iron nickel boride FeNiB (space group Ima2, orthorhombic)
functional: MACE-MPA-0 (machine-learned potential)
atomic volume: 8.9 A^3/atom

cobalt molybdenum silicide CoMoSi4 (space group Cmmm, orthorhombic)
functional: MACE-MPA-0 (machine-learned potential)
atomic volume: 12.7 A^3/atom

Fe-Co-Ni-Pd compound Fe6Co4NiPd (space group I4/mmm, tetragonal)
functional: GGA-PBE
atomic volume: 11.9 A^3/atom

Ag-Cu-Al compound AgCuAl3 (space group P3m1, trigonal)
functional: GGA-PBEsol
atomic volume: 16.1 A^3/atom

CoNiGeSi (space group P21/m, monoclinic)
functional: GGA-PBE
atomic volume: 12.7 A^3/atom

lead tin selenide Pb3Sn2Se5 (space group C2/m, monoclinic)
functional: r²SCAN
atomic volume: 28.6 A^3/atom

La2SO6 (space group C2/c, monoclinic)
functional: GGA-PBEsol
atomic volume: 13.4 A^3/atom

fcc Cd
functional: rSCAN
atomic volume: 21.9 A^3/atom
lab value: Cd (P63/mmc): volume = 21.59 Å³/atom (diffraction)

copper silver chloride Cu3AgCl4 (space group P-43m, cubic)
functional: GGA-PBEsol
atomic volume: 20.2 A^3/atom

In4Ga4As4Bi3Sb (space group R3m, rhombohedral)
functional: r²SCAN+D3(BJ)-ATM
atomic volume: 29.4 A^3/atom

barium hafnium lead oxide Ba2HfPbO6 (space group P4/mmm, tetragonal)
functional: GGA-PBEsol
atomic volume: 15.0 A^3/atom

rock-salt CdS (space group Fm-3m, cubic)
functional: PET-OMat-S (machine-learned potential)
atomic volume: 20.9 A^3/atom
lab value: CdS (F-43m): volume = 24.81 Å³/atom (diffraction)